{"formula": "InAlP2", "sg": "I-42d, #122", "case": "+1.5% isotropic strain within the (001) plane", "xc": "HISS+SOC", "computed E_g (direct) [eV]": 2.417, "E_strain [meV atom⁻¹]": 3.912, "average in-plane stress (tensile positive) [GPa]": 1.827, "measured": "Al0.5In0.5P (alloy, F-43m): smallest direct gap 2.61 eV (film, 6e+17 carriers per cm³, p-type cladding layer in laser structure, photoreflectance)"}
{"formula": "KInSi", "sg": "P-6m2, #187", "xc": "HSE06", "computed E_g (direct) [eV]": 0.951}
{"formula": "YNbO4", "sg": "P2/c, #13", "xc": "PBEsol", "electron effective mass [mₑ]": 1.83}
{"formula": "AgAlO2", "sg": "P63/mmc", "case": "-1% biaxial strain in the (0001) plane", "xc": "r²SCAN", "average volume per atom [Å3/atom]": 10.8, "measured": "unstrained AgAlO2 (P63/mmc): volume 11.09 Å³/atom (diffraction)"}